Computed values

| Compound | Symmetry | System | Method | Remark | Result | observed |
|---|---|---|---|---|---|---|
| Zr2TiS6 | P-3m1, No. 164 | neutral sulfur vacancy (V_S) (site 1 of 3), 36-atom cell, from the pure elements | DFT-LDA | doubtful: it includes the strain energy of another functional's geometry | formation enthalpy 2.30 eV | - |
| Ni2CuAl5 | R3m | neutral Al vacancy (site 2 of 5), 32-atom cell | r2SCAN+rVV10 | - | density of electronic states g(E) within roughly 0.4 eV on either side of the Fermi level 0.464 states/eV per atom | - |
| CaNi4Si2 | P42/mnm, No. 136 | - | WC | - | theoretical band gap 0.00 eV | - |
| CaY4Rh5 | P4/mmm, No. 123 | - | SevenNet-0 (machine-learned potential) | - | average volume per atom 20.5 Å3/atom | - |
| D022 tantalum trialuminide | No. 139 | bismuth incorporated on the aluminum sublattice (site 1 of 2), 1 out of 27 | r2SCAN+rVV10 | - | density of electronic states g(E) within roughly 0.4 eV on either side of the Fermi level 0.235 states/eV per atom | - |
| Mg3RhGa2 | Immm, No. 71 | (010) facet, 8.8 Å film | DFT (PBEsol) | - | surface energy 1.03 J/m2 | - |
| SrPdAl3 | I4mm | (100) surface, 6.5 Å film | r2SCAN+rVV10 | - | surface energy 1.19 J/m2 | - |
| Nb14MoIn | P4/mmm, No. 123 | neutral hydrogen interstitial (H_i), 32-atom cell | r2SCAN meta-GGA | - | density of electronic states g(E) within roughly 0.4 eV on either side of the Fermi level 0.986 states/eV per atom | - |
| HfSi2 | C2/c, No. 15 | - | DFT-LDA | - | density of electronic states g(E) within roughly 0.4 eV on either side of the Fermi level 0.269 states/eV per atom | - |
| L12 Fe3Ga | Pm-3m, No. 221 | - | r2SCAN+rVV10 | - | density of electronic states g(E) within roughly 0.4 eV on either side of the Fermi level 0.437 states/eV per atom; DOS spin polarization near EF -45.70 %; largest atomic spin magnetic moment 2.584 μB | Fe3Ga (Fm-3m): ordered moment = 1.5 μB (for Fe, 298 K, site A) |
| MnAsSe2S2 | P-1, No. 2 | - | rev-vdW-DF2 | - | density of electronic states g(E) within roughly 0.4 eV on either side of the Fermi level 0.352 states/eV per atom; DOS spin polarization near EF -9.86 %; largest atomic spin magnetic moment 2.576 μB; energy of mixing ΔE_mix (reference states: MnAsSe4 and MnAsS4, both in space group C2/m) 7.711 meV per atom | - |
| AuSb2F12 | P-1 | - | rev-vdW-DF2 | - | density of electronic states g(E) within roughly 0.4 eV on either side of the Fermi level 0.182 states/eV per atom | - |
| Mg2SeTe | Cm | As substituting for Se (site 2 of 2), 1 in 12 | r2SCAN+rVV10 | doubtful: it includes the strain energy of another functional's geometry | substitutional energy 2.87 eV | - |
| CuHf2Bi3 | P-4m2, No. 115 | palladium-for-copper substitution (Pd_Cu), 1 in 4 | r2SCAN meta-GGA | - | density of electronic states g(E) within roughly 0.4 eV on either side of the Fermi level 0.524 states/eV per atom | - |
| MgY3Ir3Zn2 | Amm2, No. 38 | - | DFT (PBEsol) | - | density of electronic states g(E) within roughly 0.2 eV on either side of the Fermi level 0.504 states/eV per atom; polycrystalline shear modulus in the Voigt-Reuss-Hill approximation 39.79 GPa; polycrystalline Young's modulus (Hill) 107.1 GPa; isotropic Poisson ratio (VRH) 0.346; aggregate compressional wave velocity VP 4.165 km s⁻¹; transverse sound velocity vt of the polycrystalline aggregate 2.022 km s⁻¹ | - |
| CrIrAl2 | Fm-3m, No. 225 | (110) facet, 8.5 Å film | HSE06 hybrid DFT | doubtful: it includes the strain energy of another functional's geometry | surface energy 1.72 J/m2 | - |
| Mn5FeGeGa | Amm2, No. 38 | - | DFT (PBEsol) | - | crystal density 8.577 g/cm3; average nearest-neighbor distance 2.461 angstrom; lattice constant a 4.095 angstrom; unit-cell edge length b 5.099 angstrom; c 8.769 angstrom; average nearest-neighbor distance around Mn (CN = 12) 2.525 angstrom | - |
| RbIF | I4/mmm | (001) surface, 10.3 Å film | DFT (PBEsol) | - | surface energy 1.03 J/m2 | - |
| TaNi2S3 | P21/m, No. 11 | atomically thin sheet, 1 layer | PBEsol+DMFT | - | maximum long-time d-shell magnetic moment in the paramagnetic phase 0.214 μB; instantaneous d-shell moment (maximum over sites) 1.042 μB; mass enhancement factor 1.481 | - |
| ScOBr | - | neutral Sc-on-Br antisite in a sheet, 24-atom cell | HSE12 | doubtful | E_vac − E_CBM 2.45 eV | - |
| TaMo | P4/nmm, No. 129 | neutral oxygen interstitial (O_i), 32-atom cell, Ta-rich | HSE06 hybrid DFT | doubtful: it includes the strain energy of another functional's geometry | formation enthalpy -1.76 eV | - |
| Ba2MgAs2 | Cmc21 | Rb substituting for Ba (7-fold site), 1 in 12 | r2SCAN meta-GGA | - | lattice constant a 4.572 angstrom; unit-cell edge length b 17.36 angstrom; c 8.274 angstrom; ⟨dNN⟩ (dopant site, 7-fold coordination) 3.428 angstrom; ΔV_atom/V_atom 0.216 % | - |
| Sr2Pt4GaAl3 | C222, No. 21 | potassium-for-strontium substitution (K_Sr), 1 in 6 | vdW-DF-C09 | doubtful: it includes the strain energy of another functional's geometry | substitutional energy 2.01 eV | - |
| Y2Pd6B | Fm-3m, No. 225 | neutral boron vacancy (V_B), 36-atom cell | r2SCAN meta-GGA | - | mean outward NN displacement Δr around the defect -0.066 angstrom; maximum atomic displacement in the host lattice 0.066 angstrom | - |
| Mg3Zr2TaZn3Sn3 | P-1, No. 2 | - | GAM | - | density of electronic states g(E) within roughly 0.4 eV on either side of the Fermi level 0.453 states/eV per atom | - |
| Y3C | - | slab cut parallel to the (11-20) plane, about 7 Å thick, with Lu for the outermost Y | HISS+SOC | - | density of electronic states g(E) within roughly 0.2 eV on either side of the Fermi level 0.495 states/eV per atom | - |
| L10 CoPt | P4/mmm, No. 123 | - | DFT (PBEsol) | - | net spin moment 1.09 μB/atom | net moment = 1.2 μB/atom |
| TaMoS3Te | P2/m, No. 10 | - | rVV10 | - | compression modulus 48 GPa | - |
| MnHgSe2 | R-3m, No. 166 | (11-20) facet, 5.0 Å film | r2SCAN meta-GGA | - | WF 5.33 eV | - |
| Pt2Sn3 | R-3c, No. 167 | bismuth-for-tin substitution (Bi_Sn), 1 in 18 | r2SCAN meta-GGA | - | density of electronic states g(E) within roughly 0.4 eV on either side of the Fermi level 0.380 states/eV per atom | - |
| NaCrF6 | Fm-3m, No. 225 | - | DFT (PBEsol) | - | DOS spin polarization near EF 99.52 %; largest atomic spin magnetic moment 0.868 μB | - |
| Ti5Co6Zn | Immm, No. 71 | (001) facet, 12.4 Å film | r2SCAN meta-GGA | doubtful | surface energy 2.60 J/m2 | - |